DFT results

[r²SCAN] MgHf4N5 [I4/m]: rms group velocity of electrons at the Fermi energy = 9.68 10⁵ m/s, a-axis plasma energy ħω_p = 5.27 eV, plasma energy along the b direction = 5.27 eV, unscreened plasma frequency along c = 7.76 eV
[Boltzmann equation in the hybrid HSE06] Ba4Bi2O [I4mm]: off-diagonal fraction κ_OD/κ_L at 300 K from phonon Boltzmann transport at the HSE06 level = 9.28 %, κ_L,max/κ_L,min (HSE06, 300 K) = 2.15, phonon thermal conductivity κ_ph at 300 K in the direction of poorest heat conduction, calculated with HSE06 = 0.68 W/m·K, mean phonon Γ/ω (HSE06, 300 K) = 3.9 %, average lattice thermal conductivity at 300 K from the Boltzmann transport equation (HSE06) = 1.20 W/m·K
[r2SCAN, harmonic] Zn2SnSiP4 [I-4], element: Si: lowest optical phonon frequency ω_opt(Γ) in r2SCAN (< 0 if imaginary) = 97 cm-1, max. phonon frequency at q = 0 (r2SCAN, without NAC) = 459 cm-1, min. cell-doubling phonon freq. (r2SCAN, imaginary as negative) = 71 cm-1, phonon ω_min (r2SCAN, negative if imaginary, else 0) = 0 cm-1, maximum phonon frequency (r2SCAN) = 476 cm-1, phonon DOS centroid (r2SCAN) = 253 cm-1
[r²SCAN] Rb2CdSnTe4 [I-42m]: D_calc = 5.06 g/cm³, formation energy ΔE_cp relative to the most competing phases = -26 meV/atom, E_coh = 2.66 eV atom⁻¹
[G₀W₀@r2SCAN] In3GaN4 [Cm]: hole complexity factor (G0W0) = 1.4, G0W0 hole effective mass along the lightest direction = 0.58 m_0, G₀W₀ quasiparticle hole mass in the direction of largest mass = 2.06 m_0, assured hole complexity factor (G0W0) = 1.4, assured valence-band density of states effective mass in the G0W0 approximation = 1.34 m_0
[r²SCAN] K2PdO2 [Immm]: D_calc = 4.47 g/cm³, formation energy ΔE_cp relative to the most competing phases = -74 meV/atom, E_coh = 3.48 eV atom⁻¹ [lab value: density = 4.436 g/cm³ (X-ray density, X-ray diffraction)]
[HSE06, on the structure from r2SCAN+rVV10] Ca4TiN4 [P-1]: optical dielectric constant ε_∞ calculated with HSE06 = 5.27
[r²SCAN] (110)-oriented LiPrSb surface [P4/nmm]: surface energy per unit area = 0.8 J m⁻²
[evGW0 from r2SCAN] Sr2CaMoO6 [P21/c]: minimum vertical QP gap in eigenvalue-only self-consistent GW with fixed W (evGW0) = 4.63 eV [lab value: band gap = 2.7 eV (powder, diffuse reflectance)]
[r²SCAN] (10-11)-oriented TaGeSi surface [P3212]: surface energy per unit area = 1.8 J m⁻²
[r²SCAN] face-centered cubic La: incompressibility = 23 GPa [lab value: bulk modulus = 24.8 GPa (fcc)]
[r²SCAN] KGaH4 [Pnma]: D_calc = 2.11 g/cm³, formation energy ΔE_cp relative to the most competing phases = -51 meV/atom, E_coh = 2.43 eV atom⁻¹
[r2SCAN+rVV10] (151)-oriented LaHg2Te surface [Cmcm]: surface energy per unit area = 0.7 J m⁻²
[Boltzmann equation in r2SCAN+rVV10] RbSn3As3 [Pnma]: fraction of the phonon thermal conductivity carried by interband tunneling at 300 K (r2SCAN BTE) = 5.53 %, ratio of κ_L in the most conductive direction to that in the least conductive at 300 K (Boltzmann transport, r²SCAN) = 7.89, smallest eigenvalue of the κ_L tensor at 300 K (r2SCAN-BTE) = 0.44 W/m·K, mean phonon Γ/ω at 300 K (r2SCAN BTE) = 1.12 %, average lattice thermal conductivity at 300 K (r2SCAN+rVV10) = 1.61 W/m·K
[derived from AMSET without the carriers' screening of phonons (r2SCAN's bands fitted to HSE06's, with spin-orbit coupling), and from the phonons' Boltzmann equation (r2SCAN)] Sn7GeO16 [Immm]: peak n-type ZT at 900 K with the lattice thermal conductivity scaled from 300 K = 0.0292
[HSE] Y2CTe [R-3m], temperature: 300: HSE06-BTE ratio of four-phonon to total scattering for heat-conducting modes at T = 300 K = 7.8 %, κ-weighted median phonon MFP (HSE06, BTE, 300 K) = 15.6 nm, increase in lattice thermal conductivity on isotopic purification at 300 K (HSE06) = 1.7 %
[r²SCAN] ZnInAsS [R3m]: a-axis lattice thermal conductivity at 300 K (r2SCAN, phonon BTE) = 7.17 W/m·K, lattice thermal conductivity along the b axis at 300 K (BTE, r2SCAN) = 7.17 W/m·K, lattice contribution to the c-axis thermal conductivity at 300 K from Boltzmann transport theory at the r2SCAN level = 7.63 W/m·K, thermal-conductivity-weighted median phonon mean free path at 300 K from r2SCAN BTE calculations = 98.1 nm, isotropic average of the lattice thermal conductivity tensor at 300 K without isotopic disorder (phonon Boltzmann equation, r2SCAN meta-GGA) = 7.36 W/m·K, 4-phonon to total scattering rate ratio for heat-carrying modes (phonon BTE, r2SCAN, 300 K) = 17.3 %
[r²SCAN] (111)-oriented MnRh3 surface [Pm-3m]: surface energy per unit area = 2.0 J m⁻²
[r²SCAN] (120)-oriented V4Si2C surface [Pbam]: surface energy per unit area = 2.8 J m⁻²
[r²SCAN] Ni4AlSi3 [R3], (10-11) surface, no spin: surface energy per unit area = 1.3 J m⁻²
[r²SCAN] Y3MgIn2 [P-3m1]: formation enthalpy = -0.5 eV atom⁻¹
[self-consistent phonons (a learned potential corrected by r2SCAN+rVV10, on DFT's structure as the potential relaxed it when warm)] orthorhombic InS: vibrational contribution to the free energy at 600 K by SCPH with an interatomic potential corrected to the r2SCAN level = -161.9 meV/atom, SCPH volume V at T = 600 K with an interatomic potential corrected to the r2SCAN level = 23.81 Å³/atom, anharmonicity measure σ at 600 K from SCPH with an r2SCAN+rVV10-corrected potential = 0.331
[r²SCAN] ZrO2 [P42/nmc], temperature: 300, grain: 1: largest principal value of the r2SCAN BTE lattice thermal conductivity tensor at 300 K = 6.04 W/m·K, isotropic average of the lattice thermal conductivity tensor at 300 K without isotopic disorder (phonon Boltzmann equation, r2SCAN meta-GGA) = 5.49 W/m·K, 4-phonon to total scattering rate ratio for heat-carrying modes (phonon BTE, r2SCAN, 300 K) = 12.6 %, thermal-conductivity-weighted median phonon mean free path at 300 K from r2SCAN BTE calculations = 2.9 nm, a-axis lattice thermal conductivity at 300 K (r2SCAN, phonon BTE) = 6.04 W/m·K, lattice thermal conductivity along the b axis at 300 K (BTE, r2SCAN) = 6.04 W/m·K [lab value: thermal conductivity = 2.3 W/(m K) (TZP ceramic)]
[HSE] Cd4ZnTe5 [I-4]: formation enthalpy = -0.6 eV atom⁻¹